When monoclinic barium selenide BaSe2 (space group No. 15) is calculated with r2SCAN+rVV10, the E_f is -1.6 eV atom⁻¹.
We ran Boltzmann transport with scattering in proportion to the density of states (r2SCAN's bands fitted to HSE06's, with spin-orbit coupling) on Bi2MgI2 (space group R-3m) (temperature: 300, bands: hse06, doping: 19) and found that its Seebeck coefficient α at 300 K for 10¹⁹ cm⁻³ electron doping with relaxation time τ ∝ 1/DOS is -140 uV/K and its thermoelectric power for 10¹⁹ holes/cm³ at 300 K in the DOS scattering model is 141 uV/K.
When monoclinic lithium chromium oxide Li3CrO4 (space group No. 13) is calculated with r2SCAN+U, harmonic, the lowest q = 0 optical phonon wavenumber at the r2SCAN+U level (negative for an unstable mode) is -474 cm⁻¹, the highest zone-centre mode frequency from r²SCAN+U, neglecting LO–TO splitting is 793 cm⁻¹, the min ωph(q) over cell-doubling q (r2SCAN+U, < 0 if imaginary) is -484 cm⁻¹, the imaginary soft-mode frequency from r2SCAN with a Hubbard U correction (most negative value, 0 if none) is -484 cm⁻¹ and the maximum phonon frequency (r2SCAN+U) is 813 cm⁻¹.
We ran PBE on orthorhombic Li-Pt-Bi compound LiPt2Bi3 (space group No. 42) and found that its theoretical density is 12.26 g/cm3, its decomposition energy (negative if stable) is 76 meV atom⁻¹, its cohesive energy per atom is 3.65 eV atom⁻¹ and its N(EF) is 0.41 per eV per atom.
When HeHg2SbF6 (space group P-1) is calculated with r2SCAN+rVV10, the calculated bandgap energy is 0.0 eV.
When L12-ordered PtFe3 is calculated with r2SCAN, the transport spin polarization is 42 %, the smallest principal plasma frequency is 6.18 eV, the largest principal value of the plasma frequency tensor is 6.18 eV, the ρλ is 8.1 10⁻¹⁶ Ω m², the resistivity–mean free path product along the most favorable axis is 8.1 10⁻¹⁶ Ω m² and the resistivity times electron mean free path along the axis where the product is largest is 8.1 10⁻¹⁶ Ω m².
When rhombohedral manganese rhodium tin germanide Mn2Rh4SnGe (space group No. 166) is calculated with r2SCAN, from the Fermi surface, the average Drude plasma frequency is 4.43 eV.
When tetragonal lutetium ruthenium carbide LuRuC (space group No. 131) is calculated with r2SCAN+rVV10, the E_f is -0.3 eV atom⁻¹.
We ran r2SCAN, from the optical spectrum on orthorhombic CuSeS (space group No. 31) and found that its plasma frequency of the Drude term is 4.66 eV.
When rhombohedral GeSbAsSe4 (space group No. 160) is calculated with r2SCAN+rVV10, the theoretical density is 5.76 g/cm3, the decomposition energy (negative if stable) is 74 meV atom⁻¹ and the cohesive energy per atom is 3.14 eV atom⁻¹.
We ran r2SCAN+rVV10 on Ba2PdP3 (space group P21/c) and found that its E_f is -1.1 eV atom⁻¹.
When LiRh2Sn (space group Fm-3m) is calculated with PBE, the E_f is -0.5 eV atom⁻¹.
When orthorhombic ScLaO3 is calculated with r2SCAN, of the electrons alone, at long wavelengths, the n is 2.152 and the birefringence magnitude is 0.041. When ScLaO3 (Pnma) is measured, the refractive index is 2.11 (film, ellipsometry at 400 nm).
We ran r2SCAN on monoclinic beryllium tin fluoride BeSnF4 (space group No. 4) and found that its piezoelectric d coefficient for hydrostatic loading is 22.6 pC/N, its largest shear piezoelectric strain constant is 30.6 pC/N and its maximum thickness-shear electromechanical coupling coefficient k² is 20.5 %.
We ran r2SCAN+rVV10 on orthorhombic RaTeI (space group No. 62) and found that its volume per atom is 42 Å³ per atom.
We ran vdW-DF3-opt2 on tetragonal Ca4ICl3F4 (space group No. 99) and found that its calculated minimum vertical gap between the valence and conduction bands is 4.98 eV.